[r²SCAN+rVV10] orthorhombic In2Mn3Si (space group Cmmm): cell volume per atom = 15.7 Å3/atom
[WC] trigonal InCu6Ba2 (space group P-3m1): cell volume per atom = 19.8 Å3/atom
[vdW-DF3-opt2] In4Al2N5As (space group P3m1): cell volume per atom = 15.7 Å3/atom
[DFT-PBEsol] NbTaGe (space group P4/nmm): cell volume per atom = 16.9 Å3/atom
[DFT-PBEsol] hcp magnesium: cell volume per atom = 22.4 Å3/atom; vs measured: volume 23.79 Å³/atom (diffraction)
[DFT-PBEsol] IrPtGe2Si2 (space group R-3m), +2.4% biaxial strain in the (0001) plane: cell volume per atom = 16.8 Å3/atom
[r²SCAN+rVV10] monoclinic TaPtBr6 (space group C2/m): cell volume per atom = 29.1 Å3/atom
[DFT (r2SCAN)] In3S4 (space group C2/m): cell volume per atom = 23.1 Å3/atom; vs measured: In3S4 (Fd-3m): volume 22.02 Å³/atom (diffraction)
[vdW-DF2] monoclinic ReW2S4Se2 (space group Cm), at 1 GPa: cell volume per atom = 20.9 Å3/atom
[DFT (r2SCAN)] Rh6PdCu (space group C2/m), C2/m order with 83% unlike pairs: cell volume per atom = 13.6 Å3/atom
[HSE06+D3] carbon tetrafluoride phase II, at 8 GPa: cell volume per atom = 9.5 Å3/atom; vs measured: CF4 (C2/c) at ambient pressure: volume 13.28 Å³/atom (diffraction)
[PET-OMat-S (machine-learned potential)] CaNi2Pd2In6 (space group Amm2): cell volume per atom = 20.3 Å3/atom
[DFT (r2SCAN)] rhombohedral FeTi2LaO6 (space group R3): cell volume per atom = 11.4 Å3/atom
[SevenNet-0 (machine-learned potential)] Fe6GaIn (space group P4/mmm): cell volume per atom = 13.1 Å3/atom
[DFT (LDA)] tetragonal RuCaSr2O6 (space group I4/m), -0.8% biaxial strain in the (001) plane: cell volume per atom = 12.7 Å3/atom
[DFT-PBEsol] low-temperature monoclinic BaBiO3 (space group P21/c), +1% biaxial strain in the (001) plane: cell volume per atom = 16.6 Å3/atom; vs measured: unstrained BaBiO3 (P21/c): volume 16.36 Å³/atom (diffraction)
[HSE06+D3] orthorhombic CISb (space group Pmmn): cell volume per atom = 42.5 Å3/atom
[PET-MAD-S 1.6+D3(BJ) (machine-learned potential)] monoclinic C16H6S6 (space group C2/c): cell volume per atom = 12.6 Å3/atom; vs measured: volume 12.73 Å³/atom (160 K, diffraction)
[DFT-PBEsol] VSi2C3 (space group Cmc21), Cmc21 order with 33% unlike pairs: cell volume per atom = 10.6 Å3/atom
[DFT (r2SCAN)] RhCu7 (space group P-6m2), at 5 GPa: cell volume per atom = 12.6 Å3/atom
[DFT-PBEsol] orthorhombic CZTS (Cu2ZnSnS4) (space group Pmc21): cell volume per atom = 19.6 Å3/atom; vs measured: Cu2ZnSnS4 (I-4): volume 20.02 Å³/atom (293 K, diffraction)
[rVV10] C4H12Sb10S8 (space group P-1), at 2 GPa: cell volume per atom = 18.7 Å3/atom
[MACE-MPA-0 (machine-learned potential)] tetragonal Co4VHf3 (space group P4/mmm): cell volume per atom = 14.6 Å3/atom
[DFT (LDA)] tetragonal Bi2GaIn (space group P-4m2): cell volume per atom = 33.3 Å3/atom